DFT results

Crystal & Space group & Case & expt. & Method & Remark & Result \\
\hline
W$_3$Cr$_5$ & Cmm2 & - & - & PET-OMat-S (machine-learned potential) & without LO-TO splitting & top optical phonon 302 cm-1 \\
AlCu & P-6m2 & +2% [1-100] uniaxial strain & unstrained AlCu (C2/m): volume 14.03 Å³/atom (diffraction) & MACE-MPA-0 (machine-learned potential) & - & volume 14 Å³/atom \\
TiPtS4 & P2/m & - & - & SevenNet-l3i5 (machine-learned potential) & doubtful: it includes the strain energy of another functional's geometry & energy of formation -0.8 eV/atom \\
Hg$_2$ZnS$_2$Se & Cm & - & - & PET-MAD-S 1.6 (machine-learned potential) & - & energy of formation -0.5 eV/atom \\
SnHgS$_2$ & P4mm & - & - & rev-vdW-DF2 & - & mean Fermi velocity 7.967 10⁵ m/s \\
defect chalcopyrite ZnGa2Se4 & I-4 & +2% biaxial strain in the (001) plane & - & r²SCAN & - & volume 25 Å³/atom \\
BaCaTi$_2$O$_6$ & P4/mmm & in the BaCaHf$_2$O$_6$ lattice & - & PBE & - & mean distance to the nearest neighbour 2.217 Å; mean distance from the Ti site to its 6 nearest neighbours 2.075 Å \\
WTeMo2O12 & Cm & -0.5% biaxial strain in the (001) plane & - & PBEsol & - & energy relative to the unstrained cell 1.003 meV/atom; mean in-plane stress, positive in tension -2.014 GPa \\
Tl3NbSe4 & I-43m & - & - & revPBE & - & volume 34 Å³/atom \\
In$_3$P$_2$As & P3m1 & - & - & PBEsol & - & energy of formation -0.2 eV/atom \\
CoPd & P-6m2 & - & CoPd (Fm-3m): saturation moment per atom 1.16 μB (extrapolated to 0 K and infinite field, magnetic induction) & PBEsol & - & net moment 1.1 μB/atom \\
AgIn & Pm-3m & - & - & PET-OMat-S (machine-learned potential) & - & volume 22 Å³/atom \\